Simulation summary

formula & space group & system & expt. & method & calculated energy gap [eV] \\
\hline
BaHCl & P4/nmm & (100) surface, 4.4 Å film & - & HSE06 & 5.13 \\
Hf2TiS6 & C2/m & - & - & GLLB-SC & 0.96 \\
Sn3Si5 & No. 215 & - & - & r2SCAN & 0.70 \\
SnGeSTe & No. 8 & - & - & rSCAN & 0.57 \\
α-MoO3 & Pnma & - & band gap 3.2 eV (orthorhombic alpha-MoO3) & HSE06@PBE & 3.34 \\
ZrTiGe2 & No. 166 & (11-20) surface, t_film = 5.7 Å & - & PBE & 0.00 \\
MgZnSe2 & R3m & (11-20) surface, 6.1 Å film & - & r2SCAN & 2.83 \\
diamond cubic Si & - & (111) surface, H-terminated 18.8 Å slab & bulk Si (diamond, Fd-3m): band gap 1.14 eV & PBEsol & 0.72 \\
AlBAs2 & R3m & - & - & HSE06 & 1.05 \\
w-BN & P63mc & (10-10) surface, 15.5 Å film & bulk BN (hexagonal layered, P63/mmc): band gap 6.08 eV (two-photon excitation spectroscopy) & HSE06@PBE & 5.30 \\
WGeSi & - & (110) film, about 9 Å thick, with Sn for the outermost Ge & - & PBE & 0.00 \\
2H-SnS2 & No. 164 & atomically thin sheet, 2 layers thick & SnS2 (P-3m1): band gap 2.27 eV (monolayer) & PBEsol+D3(BJ) & 1.44 \\
MgHfTiO5 & No. 38 & - & - & LDA & 3.05 \\
ZnGa2S4 & No. 166 & atomically thin sheet, 2 layers thick & - & PBE+D3(BJ) & 1.13 \\
NbOI2 & No. 5 & atomically thin sheet, 3 layers thick & NbOI2 (C2): optical gap 1.74 eV (nanostructure, 100 nm, optical absorption) & HSE06@PBE & 1.67 \\
Ga2AlAsSb2 & No. 44 & - & - & HSE06@PBE & 0.80 \\